{"formula": "RuAg2", "sg": "Fm-3m", "xc": "PBE", "volume per atom [Å³/atom]": 20.1}
{"formula": "AlB5N6", "sg": "No. 155", "xc": "PBE+D3", "remark": "doubtful: it includes the strain energy of another functional's geometry", "E_f [eV per atom]": -1.10}
{"formula": "TaTiCN", "sg": "No. 8", "xc": "PBEsol", "density of states N(E) averaged over approximately E_F ± 0.4 eV [states/eV per atom]": 0.331}
{"formula": "Ga3N2Sb", "sg": "I-4m2", "xc": "PET-OMat-S (machine-learned potential)", "volume per atom [Å³/atom]": 16.8}
{"formula": "AlRuLa2O6", "sg": "No. 123", "xc": "PBEsol", "a-axis lattice constant [angstrom]": 3.853, "c lattice constant [angstrom]": 7.693, "theoretical density [g/cm³]": 7.297, "mean nearest-neighbour distance [angstrom]": 2.057, "shortest La–X distance (X in the first shell) [angstrom]": 2.706, "maximum first-shell La–neighbour separation r_max [angstrom]": 2.739}
{"formula": "half-Heusler FeTaSb", "case": "-3% uniaxial strain parallel to [110]", "xc": "LDA+SOC", "remark": "doubtful", "electron band mass [m_0]": 0.33}
{"formula": "cubic NbSrO3", "xc": "SCAN", "density of states N(E) averaged over approximately E_F ± 0.2 eV [states/eV per atom]": 0.248}
{"formula": "Cu3Sr2O4Br2", "sg": "No. 139", "xc": "PW91", "remark": "doubtful", "E_f [eV per atom]": -1.62}
{"formula": "ordered MgS0.875Se0.125", "sg": "No. 156", "xc": "LDA", "calculated E_g [eV]": 2.70}
{"formula": "ordered Cd0.8Hg0.2Te", "sg": "No. 44", "case": "+1% uniaxial strain parallel to [100]", "xc": "r2SCAN", "electron band mass [m_0]": 0.06}
{"formula": "orthorhombic NiGe", "sg": "Pnma", "xc": "PBEsol", "volume per atom [Å³/atom]": 13.1, "experiment": "volume 13.40 Å³/atom (diffraction)"}
{"formula": "LaCl3", "sg": "P63/m", "case": "on the lattice of LaBr3", "xc": "HSE06@PBE", "calculated smallest valence-to-conduction band gap at the same k-point [eV]": 6.031, "experiment": "LaCl3 (hexagonal, P63/m): band gap 7.0 eV (single crystal, Ce-doped)"}
{"formula": "karrooite (MgTi2O5)", "sg": "Cmcm", "case": "+2% biaxial strain in the (100) plane", "xc": "r2SCAN", "remark": "doubtful", "harmonic mean of the directional hole effective masses [m_0]": 2.963}
{"formula": "AlScIn2N4", "sg": "No. 160", "case": "ε_biax = +1% in the (0001) plane", "xc": "SevenNet-0 (machine-learned potential)", "strain energy per atom [meV per atom]": 2.583, "mean biaxial stress (tension positive) [GPa]": 3.539}
{"formula": "Ag2SeP", "sg": "No. 166", "case": "P = 5 GPa", "xc": "PBE", "volume per atom [Å³/atom]": 18.5}
{"formula": "NbTaO5", "sg": "No. 11", "case": "(001) in-plane biaxial strain of +3.6%, no out-of-plane cell relaxation", "xc": "SevenNet-l3i5 (machine-learned potential)", "strain energy per atom [meV per atom]": 47.34, "mean biaxial stress (tension positive) [GPa]": 14.02}